Ca2GaGeN (P21/m) by Boltzmann equation in r²SCAN → ratio of coherence conductivity κ_c to total lattice thermal conductivity κ_L at 300 K (BTE with the r2SCAN functional) 4.51 %, κ_L,max/κ_L,min (r2SCAN, 300 K) 2.08, lowest directional κ_L at 300 K (r2SCAN) 2.18 W/m·K, mode-averaged phonon linewidth normalized by frequency at 300 K with the r2SCAN meta-GGA 2.3 %, directionally averaged lattice thermal conductivity κ_L at 300 K from the r2SCAN phonon BTE 3.62 W/m·K
Nb4CN3 (R-3m) by DFT-r2SCAN → K_0 290 GPa
Cu2SiSe3 (P31), (10-13) surface by r²SCAN+D4 (remark: may be polar) → surface energy γ 0.5 J m⁻²
calcium rhenium germanide (Ca3Re4Ge4) (I-43m) by DFT-r2SCAN → theoretical band gap 0.0 eV
barium strontium oxide (Ba3SrO4) (Pm-3m) by DFT-r2SCAN → net magnetic moment μ 0.0 Bohr magnetons per atom
neodymium scandium iodide (NdScI3) (C2/m) by r²SCAN+rVV10 → density 5.21 g cm⁻³, decomposition energy (negative if stable) 98 meV atom⁻¹
hafnium palladium carbide (Hf4PdC3) (R-3m) by DFT-r2SCAN → formation energy -1.0 eV/atom
niobium molybdenum tin germanide (Nb3Mo3SnGe) (R3) by DFT-r2SCAN → K_0 210 GPa
Y3VO6 (R-3) by Boltzmann equation in the hybrid HSE06 (remark: without scattering by spins) → HSE06 anisotropy ratio (max/min) of the lattice thermal conductivity at 300 K 1.1, κ_L along the lowest-κ_L direction (HSE06, 300 K) 8.06 W/m·K, direction-averaged lattice thermal conductivity κ_lat at 300 K from the HSE06 phonon BTE 8.61 W/m·K
Na8BeAl4Si7O24Cl2 (P-4), temperature: 300 by DFT-HSE06 → lattice thermal conductivity along the most conductive direction at 300 K from the Boltzmann transport equation with HSE06 4.11 W/m·K, isotopically pure mean κ_L at 300 K (HSE06, BTE) 4.04 W/m·K, HSE06-BTE ratio of four-phonon to total scattering for heat-conducting modes at T = 300 K 13.7 %, HSE06 BTE mean free path Λ_50 at 50% thermal conductivity accumulation at 300 K 81.8 nm, HSE06 lattice thermal conductivity in the a direction at 300 K from the phonon BTE 4.11 W/m·K, κ_L along b at 300 K (BTE, HSE06) 4.11 W/m·K
La2Sc2Si2O (I4/mmm), gap: HSE06 by Meep, on PBEsol → mask-induced best-focus difference between two pitches 10.0 nm, image contrast of the mask's dense lines 92.4 %
chalcopyrite magnesium silicon arsenide, temperature: 300, mass of: Mg, mass: 9.0 by Boltzmann equation in r²SCAN+rVV10, with Mg's mass set to 9 → average lattice thermal conductivity at 300 K (BTE, r2SCAN) with the atomic mass of one element changed 23.23 W/m·K, lattice thermal conductivity along the most conductive direction at 300 K (BTE, r2SCAN, atomic mass of one element changed) 24.29 W/m·K, smallest principal component of the lattice thermal conductivity tensor at 300 K from the Boltzmann transport equation with r²SCAN and a modified mass for one element 22.70 W/m·K, κ_L,max/κ_L,min at 300 K (r²SCAN, BTE, mass of one element modified) 1.07, κ_lat (avg., isotopically pure, 300 K, r2SCAN-BTE, mass of one element modified) 23.41 W/m·K, mean relative phonon linewidth at 300 K (BTE, r2SCAN, one element's mass changed) 0.46 %
Sr2Bi2O2Se3 (C2/m) by a learned potential, harmonic, on a structure that the potential relaxed and DFT didn't → frequency of the softest zone-centre optic mode with a machine-learning interatomic potential (negative when imaginary) 48 1/cm, MLIP highest zone-center phonon frequency without the non-analytical correction 562 1/cm, lowest cell-doubling zone-boundary phonon frequency (MLIP, imaginary modes shown as negative) 10 1/cm, most negative phonon frequency (MLIP, 0 if no imaginary modes) 0 1/cm, MLIP maximum phonon frequency 570 1/cm, average phonon frequency from a machine-learning interatomic potential 169 1/cm
Hf3CBi (Cmcm) by r²SCAN+rVV10 → net magnetic moment μ 0.0 Bohr magnetons per atom
delta-Ce11O20 by DFT-r2SCAN → density 6.76 g cm⁻³, decomposition energy (negative if stable) -2 meV atom⁻¹, cohesion energy 6.99 eV/atom
scandium indium sulfide (Sc3InS6) (R3) by Boltzmann equation in r²SCAN → ratio of coherence conductivity κ_c to total lattice thermal conductivity κ_L at 300 K (BTE with the r2SCAN functional) 10.04 %, κ_L,max/κ_L,min (r2SCAN, 300 K) 1.14, lowest directional κ_L at 300 K (r2SCAN) 2.75 W/m·K, mode-averaged phonon linewidth normalized by frequency at 300 K with the r2SCAN meta-GGA 2.3 %, directionally averaged lattice thermal conductivity κ_L at 300 K from the r2SCAN phonon BTE 2.88 W/m·K
BaY2O4 (barium yttrium oxide) (Pnma) by Boltzmann equation in the hybrid HSE06 → coherence fraction κ_C/κ_L at 300 K (HSE06, BTE) 8.00 %, ratio of maximum to minimum directional lattice thermal conductivity at 300 K from the Boltzmann transport equation with HSE06 2.65, lattice thermal conductivity along the least conductive direction at 300 K (BTE, HSE06) 3.07 W/m·K, average phonon linewidth-to-frequency ratio at 300 K from the Boltzmann transport equation with HSE06 2.30 %, direction-averaged lattice thermal conductivity κ_lat at 300 K from the HSE06 phonon BTE 4.96 W/m·K, orientation-averaged phonon thermal conductivity at 300 K for a crystallite size of 20 nm, calculated with the HSE06 hybrid functional 2.43 W/m·K [experimental value: thermal conductivity 3.9 W/(m K) (polycrystal, 88% dense, 298 K, laser flash with Neumann-Kopp heat capacity)]
Na2AsTe2 (P2_12_12_1) by r²SCAN+rVV10 → net magnetic moment μ 0.0 Bohr magnetons per atom
lithium cadmium oxide (Li2CdO2) (P-3m1), (0001)-oriented surface by DFT-r2SCAN → E_vac − E_VBM 4.0 eV
SrMo2O4(AsO4)2 (P2_1/c) by a fit to the RPA's screening (on r²SCAN's bands) → screening wavenumber 1.36 Å⁻¹
Er2(SO4)3 (Pbcn) by DFT-HSE06 (remark: 4f moments left out) → net magnetic moment μ 0.0 Bohr magnetons per atom
intermetallic Hf3MoZn2 (P-3m1), (11-22)-oriented surface by DFT-r2SCAN → surface energy γ 2.3 J m⁻²
calcium aluminum nitride (Ca3AlN3) (P2_1/c) by DFT-HSE06 → theoretical minimum direct band gap 3.77 eV
gamma-sodium ferrite by r²SCAN+U → net magnetic moment μ 0.0 Bohr magnetons per atom [experimental value: NaFeO2 (R-3m): saturation moment per atom 1.25 μB (in a saturating field, pulsed-field magnetization to 25 T)]